Simulation summary

With DFT (PBE), we obtain for NbTaAsP (100) (Imm2) (8.4 Å thick) a surface energy of 2.4 J/m².

Calculations on L12 Cu3Fe with DFT-LDA (remark: not the ground state; doubtful) yield a density of states within about 0.4 eV of the Fermi level of 1.168 states/eV per atom and a spin polarisation near the Fermi level of -79.26 %.

Calculations on a sheet of MoWTe4 (Cm) (4-layer-thick film) with HSE06 hybrid DFT yield a calculated smallest direct gap of 1.286 eV.

Calculations on a neutral missing Ta atom in NbTaC2 (R-3m) (28-atom host supercell, chemical potentials taken from the elemental phases) with r2SCAN+SOC yield a formation energy of 4.0 eV.

With DFT-LDA, we obtain for oP10-FeB4 (010) (10.5 Å thick) (remark: doubtful) a density of states within about 0.2 eV of the Fermi level of 0.264 states/eV per atom.

Calculations on a neutral Li interstitial in FeRuBi2O6 (R3) (30-atom host supercell, chemical potentials taken from the elemental phases) with DFT (PBE) (remark: not the ground state) yield a formation energy of -0.6 eV.

With optB86b-vdW, we obtain for HgPbTe2 (R3m) a hole mass (harmonic mean over directions) of 0.410 m_e.

With DFT (PBE), we obtain for Sn2Ge4Se3Te3 (Cm) (remark: doubtful: the gap is so narrow that the bands may be inverted) an electron effective mass of 0.19 electron masses.

With DFT (PBEsol), we obtain for a sheet of Bi2Sb2S3Te3 a lattice constant a of 4.107 Å, a lattice constant b of 7.107 Å and a height between the outermost atoms of 7.208 Å.

Calculations on HfTi2CN2 (010) (Immm) (6.6 Å thick) with r2SCAN meta-GGA yield a calculated band gap of 0.0 eV.

Calculations on MoW2Si6 (001) (C2/m) (13.4 Å thick) with DFT (PBE) yield a surface energy of 2.7 J/m².

With DFT (PBEsol), we obtain for Cu2Ni2Co (110) (I4/mmm) (5.2 Å thick) a spin polarisation near the Fermi level of -76.91 % and a largest spin moment on one atom of 1.788 μB.

Calculations on CsCl-type AlRu (110) (4.2 Å thick) with DFT (PBE) yield a density of states within about 0.2 eV of the Fermi level of 1.560 states/eV per atom.

In experiments on SnS2 (P-3m1), the ionisation energy is 6.54 eV. With HSE06@PBE, we obtain for a sheet of berndtite (SnS2) (P-3m1) (2-layer-thick film) an ionization energy of 7.3 eV.

With r2SCAN meta-GGA, we obtain for Sn2Ni3Ag2 (001) (C2/m) (15.2 Å thick) a density of states within about 0.2 eV of the Fermi level of 0.637 states/eV per atom.

Experiment gives unstrained FeBr3 (R-3) an ordered moment of 4.9 μB (single crystal, for Fe, 4.8 K, single-crystal neutron diffraction). With DFT-LDA, we obtain for FeBr3 (R-3) (under -2.4% of biaxial strain in the (0001) plane) (remark: doubtful: it relaxed to a cell whose proportions differ from the given one's by over 8%) a largest spin moment on one atom of 3.419 μB.

With DFT-LDA, we obtain for a sheet of SnGeSe2 an electron affinity of 3.6 eV.

Calculations on a neutral missing Si atom (next to 7 Co, 5 Ge and 1 Si) in Co2GeSi (P2_1) (32-atom host supercell) with DFT (PBE) (remark: doubtful: the moment doesn't fit the electron count, so bands are partly filled on this k-mesh) yield a calculated gap between filled and empty levels of 0.000 eV.

Calculations on the (11-20) surface of InAlSb2 (R3m) (11.4 Å film) with HSE06@PBE yield an ionization energy of 5.0 eV.

With DFT (PBE), we obtain for a neutral Si-on-Pt antisite in PtNiSi2 (Pmn21) (32-atom cell, from the pure elements) a formation energy of 3.0 eV.

With optB88-vdW, we obtain for Pd2SrAs2 (I4/mmm) a volume of 21 Å³ per atom.

Calculations on sulvanite-type TaCu3S4 (P-43m) with DFT (PBE) yield a volume of 22 Å³ per atom.

Calculations on RhAl3 (Pm-3m) with rSCAN (remark: doubtful) yield a mean Fermi velocity of 6.058 10⁵ m/s.

With revPBE+D3(BJ), we obtain for a sheet of GaS an ionization energy of 6.2 eV.

As measured, GeSb2Te4 (phase not stated) has a formation enthalpy of -92 kJ/mol. With SCAN, we obtain for GeSb2Te4 (R3m) (remark: doubtful: it includes the strain energy of another functional's geometry) a formation energy of -0.1 eV per atom.

Calculations on Zr3Si3N8 (R3) with PET-OMAD-S (machine-learned potential) yield a bulk modulus of 160 GPa.

With DFT (PBEsol), we obtain for a neutral missing Ge atom in GeSi3 (Pmn2_1) ((001) biaxial strain ε = +1.5%, 32-atom cell, Si-rich limit) a formation energy of 3.8 eV.

With DFT (PBEsol), we obtain for InCl (001) (Cmcm) (11.3 Å thick) an electron affinity of 3.4 eV.

With DFT (PBEsol), we obtain for FeMgO2 (11-20) (R-3m) (5.9 Å thick) a magnetic moment of 1.0 μB per atom.

Calculations on the (11-20) surface of MgZnSe2 (P3m1) (10.4 Å film) with r2SCAN+D4 yield an electron affinity of 3.4 eV.

Experiment gives bulk Ag (phase not stated) a band gap of 0 eV (a metal, no gap). Calculations on the (10-10) surface of hcp Ag (P63/mmc) (12.4 Å film) with r2SCAN meta-GGA yield a calculated band gap of 0.0 eV.

With DFT (PBEsol), we obtain for substitutional Al on the Sn site (9-fold site) in Sn5Na (P-42_1m) (on 1 of 20 sublattice sites) (remark: doubtful) a substitution energy of 0.6 eV.